Simulation summary

La4C (space group Pm-3m, No. 221) by r²SCAN → largest atomic moment 0.49 μB, magnetisation 0.14 T, size of the spin polarisation at Fermi level 10 %
YAlGeO5 (2 0 1) (space group Pbam, No. 55) by r²SCAN → ionization potential 6.97 eV
Ge2ON2 (space group Cmc21, No. 36) by r²SCAN → magnetic moment 0.00 μB/atom
LaCuS3 (space group P21), neutral Cu vacancy by r²SCAN → change of the net moment by a vacancy 0.00 μB
Sr2PbO4 (space group Pbam, No. 55) by an optimally tuned hybrid with spin-orbit coupling → theoretical band gap 3.11 eV [measured: optical gap 1.75 eV (roughly, at room temperature, by diffuse reflectance, on a powder)]
CaPd6Bi (space group P4/mmm), interstitial B by revTPSS (remark: in a cell of 16 atoms) → binding energy of one added B atom 1.37 eV, volume that one added B atom takes up 8.3 Å³
Y6CoTe2 (space group Amm2, No. 38) by r²SCAN → density 5.81 g/cm³, energy above competing phases 33 meV/atom, cohesive energy 4.49 eV/atom, states at Fermi level 0.79 per eV per atom
KYTe2 (space group R-3m, No. 166) by r²SCANh → theoretical band gap 2.17 eV
LaAgOTe (space group P4/nmm, No. 129) by r²SCAN+rVV10 → bulk modulus 71 GPa
Cu16Mg8Sn7MoTe32 (space group I-42m, No. 121) by r²SCAN+rVV10 (remark: the magnetic order is undecided) → magnetic moment 0.03 μB/atom
Mg13Pt2 (space group P-1, No. 2) by r²SCAN → energy of the cheapest swap of two unlike atoms 0.89 eV
Mg2Cu (space group Fddd, No. 70) by r²SCAN → volume 17.6 Å³/atom [measured: volume 18.22 Å³/atom (diffraction)]
Ca3SiO5 (space group P63mc), neutral O vacancy by r²SCAN → change of the net moment by a vacancy 0.00 μB
Er3CuAl3Si2 (space group P-62m), (10-10) surface by DFT-LDA → surface energy 1.53 J/m2
HfGe2F8 (space group C2/m, No. 12) by the RPA on parting layers (on PBEsol's orbitals, with r²SCAN+rVV10's spacing and relaxation) → exfoliation energy by the RPA 9.2 meV/Å²
Li3Ni4SbO8 (space group C2/m), (10-1) surface by band alignment (HSE06, as a correction to r²SCAN+rVV10) (remark: a learned potential puts a cut that couldn't be used 0.60 J/m² lower) → limiting barrier from GaAs by HSE06 0.54 eV, barrier for holes from GaAs by HSE06 at the most stable face 0.54 eV, barrier for electrons from GaAs by HSE06 at the most stable face 1.30 eV
Pd3Te2 (1 3 0) (space group Cmcm, No. 63) by r²SCAN → work function 4.75 eV
Ho5Sb3 (space group P63/mcm, No. 193) by r²SCAN → share of the equilibrium shape on {0001} 1.4 %
Ag4SiO4 (space group P42/n, No. 86) by r²SCAN → density 6.65 g/cm³, energy above competing phases -9 meV/atom, cohesive energy 4.17 eV/atom
TiV4W (0 1 1) (space group C2/m, No. 12) by r²SCAN → work function 3.73 eV
CsTbMgTe3 (space group Cmcm, No. 63) by HSE → density 5.00 g/cm³, energy above competing phases -12 meV/atom
Fe8Al (space group R-3), (01-12) surface by r²SCAN → work function 4.18 eV
HfTi3N4 (2 0 1) (space group Cmmm, No. 65) by RPBE → adsorption energy of whole NH3 in RPBE -0.58 eV
MgAl2GeN4 (space group I-42m, No. 121) by r²SCAN+rVV10 → density 3.91 g/cm³, energy above competing phases 37 meV/atom, cohesive energy 5.27 eV/atom
TaNbO4 (space group C2/m) by r²SCAN → elongation of the equilibrium shape 1.18, flatness of the equilibrium shape 1.06, share of the equilibrium shape on its main form of face 33 %, mean surface energy of the equilibrium shape 1.076 J/m², formation energy of a 5 nm particle -2.701 eV per atom, sphericity of the equilibrium shape 0.90
HfZr2Se6 (space group P-3m1, No. 164) by the study of doping limits (r²SCAN+rVV10, against HSE06's band edges) → n-type doping limit below the conduction-band bottom -1.69 eV
Ni2RhS4 (space group Imma, No. 74) by r²SCAN → largest atomic moment 0.41 μB, magnetisation 0.03 T, size of the spin polarisation at Fermi level 4 %
Sc3MgIn (space group Cmcm, No. 63) by r²SCAN → density 3.95 g/cm³, energy above competing phases 19 meV/atom, cohesive energy 3.53 eV/atom, states at Fermi level 0.66 per eV per atom
PbGa2O5 (space group Cmcm), (010) surface by r²SCAN → surface energy 0.87 J/m2
Ge2As2Se5 (space group P-3m1, No. 164) by HSE → theoretical band gap 0.70 eV
zircon-type TmVO4 by r²SCAN → volume 12.8 Å³/atom [measured: volume 12.66 Å³/atom (diffraction)]
colquiriite LiCaAlF6 by r²SCAN → bulk modulus 75 GPa